vacancy-ordered double perovskite Cs2SnCl6: calculated and measured properties

Highest zone-center phonon (calculated without LO-TO splitting): calculated: DFT-PBEsol 292.5 cm⁻¹; r²SCAN+rVV10 302 cm⁻¹; PET-MAD-S 1.6 (machine-learned potential) 292.8 cm⁻¹; r²SCAN+SOC 298.5 cm⁻¹; DFT-PBE 279.6 cm⁻¹; PET-OMAD-S (machine-learned potential) 293.4 cm⁻¹; rVV10 276.6 cm⁻¹; PET-OMat-S (machine-learned potential) 279.5 cm⁻¹; PET-OMAD-S+D3(BJ) (machine-learned potential) 300 cm⁻¹; DFT (LDA) 299.9 cm⁻¹; DFT-r2SCAN 298.5 cm⁻¹ | expt.: 308 cm⁻¹ (vacancy-ordered double perovskite, powder, Raman spectroscopy)
Lattice constant a: calculated: DFT-r2SCAN 10.46 Å; DFT-PBE 10.73 Å; DFT-PBEsol 10.35 Å | expt.: 10.35 Å (K2PtCl6 type); 10.355 Å (powder, diffraction); 10.355 Å (K2PtCl6 type); 10.392 Å (synchrotron powder X-ray diffraction)
Volume: calculated: DFT-PBE 34.51 Å³/atom; DFT-r2SCAN 31.83 Å³/atom; CHGNet 0.3.0 (machine-learned potential) 35.06 Å³/atom; PW91 34.06 Å³/atom; PET-OMAD-S+D3(BJ) (machine-learned potential) 28.23 Å³/atom; PBEsol+D3 28.62 Å³/atom; SevenNet-0 (machine-learned potential) 34.74 Å³/atom; DFT-PBEsol 30.76 Å³/atom; BLYP 37.19 Å³/atom; WC 31.16 Å³/atom; r²SCAN+D3(BJ) 30.52 Å³/atom; DFT (LDA) 27.98 Å³/atom; optB86b-vdW 30.46 Å³/atom; PBE+D3 33.54 Å³/atom | expt.: 30.77 Å³/atom (diffraction); 30.97 Å³/atom (diffraction); 30.78 Å³/atom (diffraction)
Band gap: calculated: DFT-PBE 2.67 eV; AM05 2.65 eV; mBJ 3.95 eV; DFT (LDA) 2.38 eV; DFT-PBEsol 2.61 eV; G0W0 with spin-orbit coupling 5.62 eV; GW (G0W0 from PBE) 5.16 eV; r²SCAN0 4.97 eV; GW (G0W0 from PBEsol) 5.10 eV; DFT-HSE06 3.94 eV; GLLB-SC 5.07 eV; DFT-r2SCAN 3.19 eV; PBE+D3(BJ) 2.59 eV; mBEEF 3.35 eV | expt.: 4.53 eV (optical gap, powder, diffuse reflectance)